First-principles data

Compound & Symmetry & System & Method & Remark & Result & experiment \\
\hline
SnGeSi14 & Amm2 & - & PET-MAD-S 1.6 (machine-learned potential) & - & formation energy per atom 0.04 eV per atom & - \\
Rh3 W1 & P6$_{3}$/mmc, #194 & - & MACE-MPA-0 (machine-learned potential) & - & formation energy per atom -0.27 eV per atom & - \\
Hf2N2Se & P-3m1 & - & r2SCAN meta-GGA & - & calculated minimum direct band gap 2.189 eV & - \\
Al1 Cu1 & P$\bar{6}$m2, #187 & (11$\bar{2}$0) slab, film 11.0 angstroms in thickness & DFT (PBEsol) & - & density of electronic states g(E) within roughly 0.2 eV on either side of the Fermi level 0.284 states/eV per atom & - \\
H1 In1 O2 & Pmn2$_{1}$, #31 & (100) slab, film 6.5 angstroms in thickness & revPBE+D3(BJ) & - & ionization potential 6.62 eV & - \\
TiSnS4 & - & sheet & DFT (PBE) & - & ionization potential 6.42 eV & - \\
Al2 Mg1 & P$\bar{3}$m1, #164 & (0001) slab, film 7.2 angstroms in thickness & SevenNet-l3i5 (machine-learned potential) & - & surface energy per unit area 0.89 J/m² & - \\
Hf1 N2 Zr1 & P$\bar{6}$m2, #187 & (11$\bar{2}$0) slab, film 4.7 angstroms in thickness & DFT (PBE) & - & density of electronic states g(E) within roughly 0.2 eV on either side of the Fermi level 0.637 states/eV per atom & - \\
Co1 Ni3 & P6$_{3}$/mmc, #194 & (0001) slab, film 4.0 angstroms in thickness & DFT (PBEsol) & - & net spin moment 0.92 μ_B/atom & - \\
Al1 As6 Ga1 In4 & Cm, #8 & (010) slab, film 6.3 angstroms in thickness & r2SCAN meta-GGA & - & ionization potential 5.08 eV & - \\
Br1 Cd2 Cl3 Hg2 P4 Zn4 & Fmm2, #42 & - & DFT-LDA & - & electron band mass 0.17 m_e & - \\
Hf$_{2}$CSn MAX phase & - & neutral Sn vacancy, vs. pure elements, 32 atoms/cell & r2SCAN meta-GGA & doubtful & E$_{form}$ 2.40 eV & - \\
C2 Cs2 Pt1 & P$\bar{3}$m1, #164 & - & MACE-MPA-0 (machine-learned potential) & - & cell volume per atom 30.1 Å³ per atom & volume = 28.71 Å³/atom (diffraction) \\
LiAg2Ge & Fm-3m & (110) surface, 11.4 Å film & DFT (PBE) & - & mean nearest-neighbour distance 2.742 Å; slab thickness between the outermost nuclei 9.247 Å; minimum nearest-neighbour distance 2.707 Å & - \\
As1 Ga3 P1 Sb1 & Imm2, #44 & neutral As vacancy, vs. pure elements, 30 atoms/cell & PBE+D3(BJ) & doubtful: it includes the strain energy of another functional's geometry & E$_{form}$ 2.96 eV & - \\
Ag2Cu2Al & R3m & - & PET-MAD-S 1.6 (machine-learned potential) & - & bulk modulus K 106 GPa & - \\
C5 Ge1 Si4 Sn2 & Cm, #8 & - & PBE+D3(BJ) & doubtful: it includes the strain energy of another functional's geometry & formation energy per atom 0.27 eV per atom & - \\
Ge1 Si3 Ta1 Ti1 & C2, #5 & (100) slab, film 4.2 angstroms in thickness & DFT (PBEsol) & - & density of electronic states g(E) within roughly 0.2 eV on either side of the Fermi level 0.467 states/eV per atom & - \\
Ga1 Se1 & - & freestanding sheet & DFT (PBE) & - & cell parameter a 3.819 Å; thickness d from the bottommost to the topmost atom 4.837 Å & - \\
Al1 Cu2 In1 O4 & P$\bar{3}$m1, #164 & (11$\bar{2}$0) slab, film 7.7 angstroms in thickness & DFT (PBEsol) & - & ionization potential 4.53 eV & - \\
Co1 Fe2 Ni1 & Imm2, #44 & - & DFT (PBE) & - & density of electronic states g(E) within roughly 0.2 eV on either side of the Fermi level 1.001 states/eV per atom; Fermi velocity averaged over the Fermi surface 2.516 10⁵ m/s; degree of spin polarisation around E$_{F}$ -53.74 %; max. atomic spin moment m$_{s}$ 2.472 μ_B & - \\
S5 Se3 Sn4 & Pm, #6 & - & PBE+D3(BJ) & - & mean interlayer distance 5.888 Å & - \\
modderite (CoAs) & - & (010) slab, film 5.2 angstroms in thickness & DFT (PBE) & - & net spin moment 0.17 μ_B/atom & - \\
Hf1 Se6 Sn1 Zr1 & P3m1, #156 & Bi substitutional on Se (site 6 of 6), 1 in every 24 substituted & vdW-DF-cx & doubtful: it includes the strain energy of another functional's geometry & energy of substitution 2.57 eV & - \\